Simulation summary

Calculations on 6H-silicon carbide with PET-MAD-S 1.6 (machine-learned potential) (remark: doubtful: it includes the strain energy of another functional's geometry) yield an E_form of -0.34 eV/atom. In the lab, SiC (P63mc) shows a formation enthalpy of -65.2 kJ/mol (6H, 298 K).
With PBEsol, we obtain for Mn2PtNi5 (Cmmm) an atomic volume of 11.5 Å³ per atom.
Calculations on TaWSe4 (P-6m2) with r²SCAN+rVV10 yield a density of states within about 0.2 eV of the Fermi energy of 0.408 states/eV per atom.
With MACE-MPA-0+D3(BJ) (machine-learned potential), we obtain for BiS2 (bismuth disulfide) (C2/m, No. 12) (-0.8% uniaxial deformation along [100]) an E_strained − E_unstrained of 0.309 meV atom⁻¹ and a uniaxial stress (+ tensile, − compressive) of -0.534 GPa.
With PBE+D3(BJ), we obtain for rutile SnO2 (P42/mnm) (+2% biaxial strain in the (001) plane) an atomic volume of 13.0 Å³ per atom. As measured, unstrained SnO2 (P42/mnm) has a volume of 11.91 Å³/atom (diffraction).
Calculations on GeSc2Se2Te2 (I-4m2, No. 119) (+2.25% uniaxial deformation along [100]) with r2SCAN yield a unit cell dimension c of 11.56 Å, a density ρ of 5.048 g cm⁻³, a mean nearest-neighbour (NN) spacing of 2.790 Å, a shortest Se–neighbor distance in the first coordination shell of 2.734 Å, a longest Se bond length in the first coordination shell of 2.904 Å and a mean lateral strain ε_lat of -0.274 %.
With PBEsol, we obtain for an isolated sheet of Mg2GeBr6 an ionization energy of 6.38 eV.
With r2SCAN, we obtain for ordered NaBr0.75Cl0.25 (Pm-3m, No. 221) an atomic volume of 25.1 Å³ per atom.
Calculations on alpha-tin (Fd-3m, No. 227) (uniaxial strain ∥ [001]: +1.6%, transverse dimensions constant) with GFN1-xTB (tight binding) (remark: without LO-TO splitting) yield an ω_max(Γ) of 212 cm^-1. As measured, Sn (diamond cubic (alpha-Sn), Fd-3m) has a highest zone-centre phonon of 198 cm⁻¹ (film, 300 K, Raman spectroscopy).
Calculations on KSe (dipotassium diselenide) (P-62m, No. 189) with HSE06@PBE yield a calculated bandgap energy of 1.62 eV.
Calculations on Pb2ZrTiO6 (PZT 50/50) (Pmm2, No. 25) (biaxially strained by +4.5% in the (001) plane) with PBEsol (remark: doubtful: the cells may differ in a second way, such as a distortion that only some of them made, so their differences needn't come from the stated change) yield a hole eff. mass (directional harmonic avg.) of 0.538 m_e and an E_strained − E_unstrained of 14.33 meV atom⁻¹.
With MEAM (force field), we obtain for Ti (titanium) (Fm-3m, No. 225) an atomic volume of 17.7 Å³ per atom. Experiment gives Ti (P63/mmc) a volume of 17.66 Å³/atom (diffraction).
With GW (G0W0 from PBE), we obtain for smithsonite (ZnCO3) (R-3c) a calculated bandgap energy of 5.95 eV.
Calculations on Hf2Zr2NbN5 (I4/mmm, No. 139) (under an applied pressure of 2.5 GPa) with PET-OMAD-S (machine-learned potential) yield an atomic volume of 11.3 Å³ per atom.
Calculations on TiAuCu2 (P4/mmm, No. 123) with PBEsol yield a net magnetic moment μ of 0.13 μB per atom.
With PBE, we obtain for ordered LiCl0.5I0.5 (R-3m, No. 166) (biaxially strained by -2.4% in the (10-10) plane) an atomic volume of 21.9 Å³ per atom.
With PET-OMat-S (machine-learned potential), we obtain for an isolated sheet of ordered W0.5Mo0.5O3 (in-plane ε_xx = ε_yy = -0.75%) an E_strained − E_unstrained of 1.472 meV atom⁻¹ and a mean normal membrane stress (tension positive) of -1.770 N/m.
With PBE+U, we obtain for Na2CaV2O7 (I4/mmm, No. 139) an E_form of -2.40 eV/atom.
Calculations on In4Al4NP7 (Cm) with SevenNet-0 (machine-learned potential) (remark: without LO-TO splitting) yield an ω_max(Γ) of 500 cm^-1.
Calculations on AuPt (P4/mmm, No. 123) with LDA yield a density of states within about 0.2 eV of the Fermi energy of 0.814 states/eV per atom and an average band velocity magnitude at E_F of 4.962 10⁵ m/s.
Calculations on Co5Zn3Ge2 (Cmcm) with PBE yield an E_form of -0.04 eV/atom.
With PBE+D3(BJ), we obtain for Bi3Ta3Te4Se2 (P3m1, No. 156) an atomic volume of 27.3 Å³ per atom.
With HSEsol, we obtain for BaCaRu2O6 (Imm2) a calculated bandgap energy of 0.00 eV.
Calculations on KTi2CP (P4mm, No. 99) with r2SCAN (remark: without LO-TO splitting) yield an ω_max(Γ) of 578 cm^-1.
Calculations on WSbS3 (P3m1, No. 156) with rSCAN yield a density of states within about 0.2 eV of the Fermi energy of 0.450 states/eV per atom.
With HSE06, we obtain for VNbO4 (Cmmm, No. 65) (-1.5% uniaxial deformation along [100]) a net magnetic moment μ of 0.33 μB per atom.
Calculations on Pb3ZrTi2O9 (Pm, No. 6) with PBEsol yield a unit cell dimension a of 5.797 Å, a cell parameter along the b axis of 3.960 Å, a unit cell dimension c of 8.937 Å, a density ρ of 7.986 g cm⁻³, a mean nearest-neighbour (NN) spacing of 2.019 Å and a conventional unit cell angle β of 105.1 °.
With PBE, we obtain for TiWCN (P3m1, No. 156) (-3% uniaxial deformation along [0001]) a net magnetic moment μ of 0.16 μB per atom.
Calculations on GeHfO4 (Cmmm) with rSCAN yield a hole eff. mass (directional harmonic avg.) of 1.723 m_e.
Calculations on 4H-ZnS (P63mc) (+3.6% biaxial strain in the (0001) plane) with SevenNet-0 (machine-learned potential) yield an E_strained − E_unstrained of 21.40 meV atom⁻¹ and a mean in-plane normal stress in the tension-positive convention of 4.483 GPa.
Calculations on AgBiO2 (Pmc21) (-1% biaxial strain in the (001) plane) with PBE+D3 yield an atomic volume of 16.2 Å³ per atom.
With optB86b-vdW, we obtain for Mn3GaN (manganese gallium nitride) (P4/mmm, No. 123) (remark: not the ground state; doubtful: the cells may be in different spin or electronic states, so their differences needn't come from the stated change) a density of states within about 0.4 eV of the Fermi energy of 0.956 states/eV per atom and a maximum spin magnetic moment on a single atom of 1.652 μ_B. In experiments on Mn3GaN (cubic, Pm-3m), the ordered moment is 2.34 μB (for Mn, 4.2 K).